Formula; Symmetry; System; Functional; Remark; Result; measured
KScSn2O6; P4/mmm; -; DFT-PBEsol; -; hole mass (harmonic mean over directions) 1.460 m_e; -
InAlPSb; R3m; at 3 GPa; MACE-MPA-0 (machine-learned potential); -; "elastic constant C44 22.18 GPa; Poisson's ratio (Hill average) 0.345; longitudinal speed of sound in a polycrystal 4.879 km/s; transverse speed of sound in a polycrystal 2.372 km/s; elastic Debye temperature 265.7 K"; -
cubic potassium hexabromotellurate(IV); -; -; DFT-r2SCAN; -; "density 3.654 g/cm³; mean distance to the nearest neighbour 2.951 Å; lattice constant a 10.76 Å; mean distance from the Te site to its 6 nearest neighbours 2.707 Å"; a = 10.746 Å (diffraction)
hexagonal Ga2Mo; P63/mmc; -; PET-MAD-S 1.6 (machine-learned potential); -; lowest optical phonon at the zone centre (negative if imaginary) -95.01 cm⁻¹; -
trigonal Pb2ZnNi; P-3m1; -; PET-OMat-S (machine-learned potential); -; volume 22.0 Å³ per atom; -
V3WS8; Imm2; -; PBE+D3(BJ); -; formation energy -0.97 eV per atom; -
trigonal ordered Ga0.5Al0.5As; P3m1; under biaxial strain of +2% in the (0001) plane; DFT-PBEsol; -; lowest optical phonon at the zone centre (negative if imaginary) 60.57 cm⁻¹; -
trigonal Ni2Pt; P-3m1; -; DFT (LDA); -; net magnetic moment 0.54 μB per atom; -
monoclinic ordered Ta1.5Nb1.5CN2; Cm; -; DFT-r2SCAN; -; density of states within about 0.4 eV of the Fermi level 0.329 states/eV per atom; -
trigonal Sc2InN3; P-3m1; -; DFT-PBEsol; -; "shear modulus (Hill average) 124.8 GPa; Young's modulus (Hill average) 310.6 GPa; elastic constant C11 401.8 GPa; elastic constant C12 112.5 GPa; elastic constant C13 101.6 GPa"; -
body-centered cubic elemental lead; -; -; PET-OMAD-S (machine-learned potential); doubtful: the cell is unstable against strain in DFT; "elastic constant C11 25.62 GPa; elastic constant C12 46.44 GPa; elastic constant C44 18.93 GPa"; -
double perovskite BiYBa2O6; -; fixed Ba2YNbO6 cell; DFT-PBE; without LO-TO splitting; highest zone-center phonon frequency 749 cm⁻¹; -
tetragonal Sc2YN3; I4/mmm; -2.25% (110) biaxial strain, out-of-plane dimension fixed; DFT-PBEsol; -; "mean distance to the nearest neighbour 2.170 Å; shortest distance from N to its first shell of neighbours 2.124 Å; longest distance from N to its first shell of neighbours 2.319 Å"; -
wurtzite indium monoantimonide; P63mc; -; PET-OMat-S+D3(BJ) (machine-learned potential); without LO-TO splitting; highest zone-center phonon frequency 171 cm⁻¹; InSb (zincblende, F-43m): highest zone-centre phonon = 179.6 cm⁻¹ (300 K, polarized micro-Raman)
CdMg4O5; I-4m2; +0.8% biaxial strain in the (001) plane; B3LYP; -; theoretical smallest direct gap 3.765 eV; -
monoclinic zinc metasilicate; Cm; -; DFT-PBEsol; -; mean electron effective mass 0.30 electron masses; -